Simulation summary

With r2SCAN meta-GGA, we obtain for TlGaSiTe₄ (I4̄, tetragonal) a V/N of 36 Å³/atom.
Calculations on Ni₂RhPt₂ (P4mm, tetragonal) with r2SCAN meta-GGA yield a ΔHf of -0.1 eV/atom.
With r²SCAN+rVV10, we obtain for Pd₄PbGeAs₂ (Imm2, orthorhombic) a net magnetic moment μ of 0.0 μB/atom.
Calculations on SnS containing 10^16 Na atoms/cm³, grown at 500 °C and anion richness 0 (0 = anion-poor, 1 = anion-rich) with our DFT code (r²SCAN) (remark: in holes, at the solubility limit) yield a log10 of the doping limit in cm⁻³ of 20.36.
Calculations on KAgThCl₆ (P6̄, hexagonal) with r²SCAN+rVV10 yield a net magnetic moment μ of 0.0 μB/atom.
Calculations on Ba₄Bi₂O (I4/mmm, tetragonal) with DFT (PBE) yield a net magnetic moment μ of 0.0 μB/atom.
Calculations on 1000 °C-grown WS₂ + 17% WSe₂ alloy (anion share 0.9, Nb dopant at 10^20.49 atoms/cm³) with VASP (PBEsol with hybrid band edges) yield a log₁₀ of the valence-band hole concentration in cm⁻³ of 20.49 and a supersaturation Δμ of -0.0108 eV.
Calculations on the (001) surface of ThRu2GeP (I4mm) with RPBE yield a RPBE E_ads(N₂, molecular) of -0.40 eV.
Calculations on MoS2, doped with 10^20.3 cm⁻³ Nb, grown at 700 °C with anion share 0.7 with VASP (PBEsol) yield a log₁₀ of the valence-band hole concentration in cm⁻³ of 20.30, an acceptor ionization energy EA of 0.0980 eV, a log10 of the solubility limit in cm⁻³ of 20.64 and a supersaturation Δμ of -0.182 eV.
Calculations on WC metal gate on 2.8 nm HfO₂ over a 0.4 nm SiO₂ interfacial layer (1 N incorporated in the O plane, 1 Pd and 2 Pt in the contact plane) with our DFT code (LDA) yield a transistor threshold voltage VTH of 0.661 V, a log₁₀ of the gate dielectric leakage of -9.18 A/cm², a channel sheet density Ns of 0.748 10¹²/cm², an effective work function of 4.87 eV and a separation work of 4.72 J m-2.
Calculations on Sr3BN3 (P63/m) with r2SCAN meta-GGA yield a ρ of 4.37 g/cm3, a decomposition energy (negative if stable) of 133 meV per atom and a cohesive energy per atom of 4.68 eV/atom.
Calculations on TiNbS₄ (C2/m, monoclinic) with r²SCAN+rVV10 yield an interlayer sliding barrier of 3.01 meV Å⁻² and an interlayer sliding barrier (at the harder gap if there are two) of 3.01 meV Å⁻².
With r2SCAN meta-GGA, we obtain for Zr₃Al₅Sn₂ (Cmmm, orthorhombic) a bulk modulus B of 101 GPa.
With r2SCAN meta-GGA, we obtain for Ca₂H₂S₃ (P3̄m1, trigonal) a high-frequency dielectric constant of 3.67, a lowest optical phonon frequency at Γ of 77 cm⁻¹ and an ω_max(Γ) with LO–TO splitting of 2709 cm⁻¹.
With HSE06 hybrid DFT, we obtain for Ba₂OTe (P4/nmm, tetragonal) a computed Eg (direct) of 2.65 eV. As measured, it has an optical gap of 2.93 eV (for light polarised perpendicular to c, at an unstated temperature, by optical absorption, on a thin flake of a single crystal).
With r2SCAN meta-GGA, we obtain for spinel Y2CdTe4 (Fd-3m) a computed energy gap of 0.4 eV.